Calculated properties

We ran r2SCAN+U on CuTa12Mo11O48 in Cmmm, No. 65 and found that its formation enthalpy is -2.7 eV/atom.
When MnCu3As2 in P4mm is calculated with r2SCAN (remark: the magnetic order is undecided), the net magnetization is 0.7 Bohr magnetons per atom.
We ran r2SCAN+U on a (10-11) slab of CuIrO2 in P63/mmc, No. 194 and found that its surface formation energy is 1.2 J/m^2.
We ran r2SCAN on the (100) surface of BaSi2B2O8 in Pnma and found that its surface formation energy is 0.6 J/m^2.
We ran r2SCAN on Ta2Ge2C in P-3m1 and found that its net magnetization is 0.0 Bohr magnetons per atom.
We ran r2SCAN on NbVO4 in Cmmm and found that its ρ_calc is 5.21 g/cc, its energy relative to competing phases is 34 meV per atom and its energy of cohesion is 6.53 eV/atom.
We ran the RPA on formation and cohesion (on r2SCAN's orbitals) on vulcanite CuTe in Pmmn and found that its E_f (RPA) is -0.10 eV/atom and its RPA cohesive energy is 2.83 eV/atom. Experiment gives it a formation enthalpy of -6 kcal/mol (298 K) and a cohesive energy of 578 kJ/mol, or 3 eV per atom (heats of formation).
We ran an estimate of Ce³⁺'s light (PBEsol ΔSCF and a learned potential's force constants) on BaHfSi3O9 in P-6c2, No. 188 and found that its Ce(III) luminescence Stokes shift (est.) is 0.31 eV and its estimated PL linewidth of each Ce(III) doublet component at T = 300 K is 227 meV.
When KTl2In3Se6 in C2/m, No. 12 is calculated with r2SCAN+rVV10, the net magnetization is 0.0 Bohr magnetons per atom.
When a (10-1) slab of LiSr3AlAs2Se2 in P2/m, No. 10 is calculated with r2SCAN+rVV10, the surface formation energy is 0.7 J/m^2.
We ran r2SCAN on Hf4O7(CO3) in P-1 and found that its calculated band gap Eg is 5.0 eV.
We ran LDA on C in an interstitial position in Sc2Hf4Pd16Si7 in P4/mmm, No. 123 and found that its C binding energy (one added atom) is 1.69 eV, its volume occupied by a single inserted C atom is -0.4 Å^3 and its M_tot(host cell + one C atom) − M_tot(host cell) is 0.00 μB.
We ran r2SCAN on Sn as a dilute alloying solute in fluorite-type NiSi2 and found that its enthalpy of solution of Sn substituting for Si is 1.30 eV, its solution energy of Sn on the Si site at saturation is 1.30 eV and its ΔV per Sn-for-Si substitution is 11.3 Å^3.
When Cu3Sn in P63/mmc, No. 194 is calculated with r2SCAN, the ρ_calc is 9.14 g/cc, the energy of cohesion is 3.71 eV/atom and the total DOS at the Fermi energy is 0.246 per eV per atom. When Cu3Sn (orthorhombic Cu3Ti type, Pmmn) is measured, the density is 8.9 g/cm³.
We ran r2SCAN on HfZr3Se2 in P4mm, No. 99 and found that its Wulff-shape surface energy Σγ_hkl A_hkl/ΣA_hkl is 0.58 J/m^2, its Wulff area ratio A_{hkl}/A_total for the dominant form is 70 %, its Wulff shape flatness is 4.36, its elongation of the crystal's equilibrium form is 1, its Wulff crystal sphericity is 0.63 and its formation energy of a 5 nm nanoparticle is -0.827 eV/atom.
When YScSn in I4/mmm, No. 139 (elements: metals) is calculated with PBEsol, the minimum anti-site pair energy is 0.64 eV.
We ran r2SCAN+rVV10 on a (132) slab of RbAgZrTeSe2 in Cmcm, No. 63 and found that its surface formation energy is 0.5 J/m^2.
When a (211) slab of Hf2ReRh in Fm-3m, No. 225 is calculated with r2SCAN, the surface formation energy is 2.8 J/m^2.
When Rb3VO4 in Pnma, No. 62 is calculated with derived from HSE06, and from the study of self-trapping (r2SCAN, with the carrier's self-interaction removed), with any spin-orbit correction, the calculated band gap (including any spin-orbit correction) minus the self-trapped electron level depth is 3.60 eV.
We ran r2SCAN+rVV10 on PtRuTe4 in P21/c and found that its net magnetization is 0.0 Bohr magnetons per atom.
We ran r2SCAN on Al2V4O13 in C2/m, No. 12 and found that its B0 is 108 GPa.
We ran r2SCAN+rVV10 on Ta2SiTe4 in P-1, No. 2 and found that its energy of exfoliation is 20.6 meV Å⁻².
We ran HSE06 on LiMg2AlTeSe3 in Pmn21, No. 31 and found that its calculated Eg^dir is 3.65 eV.
When GeSi11C12 in P31m is calculated with HSE06+D3, the calculated band gap Eg is 3.0 eV.
When O3-NaScO2 in R-3m is calculated with G0W0 with the Bethe-Salpeter equation (from r2SCAN) (remark: estimated for the indirect exciton, with the direct one at 6.37 eV), the calculated optical bandgap at the G0W0/BSE level is 5.67 eV.
We ran r2SCAN on Zn4ScTe6 in P-3m1, No. 164 and found that its ρ_calc is 5.55 g/cc, its energy relative to competing phases is 67 meV per atom, its energy of cohesion is 2.81 eV/atom and its total DOS at the Fermi energy is 0.24 per eV per atom.
We ran r2SCAN on Ho2ScHfRe4Os4 in P3m1 and found that its formation enthalpy is -0.4 eV/atom.
When GaB4As5 in I-4, No. 82 is calculated with r2SCAN, the formation enthalpy is -0.1 eV/atom.
When Lu5Pd2Au in P4/ncc, No. 130 is calculated with r2SCAN, the atomic volume is 23 Å^3/atom.
When Cu4Mg4NiO9 in C2/m, No. 12 is calculated with HSE06, the calculated Eg^dir is 3.26 eV, the ρ_calc is 5.32 g/cc and the energy relative to competing phases is 44 meV per atom.
When CuGa2Al(NH3)Se5 in Pmn21, No. 31 is calculated with rev-vdW-DF2, the atomic volume is 19 Å^3/atom.
When NaTa12Nb4W5Te2 in P4/mmm, No. 123 is calculated with r2SCAN, the shear modulus is 49 GPa and the elastic modulus is 132 GPa.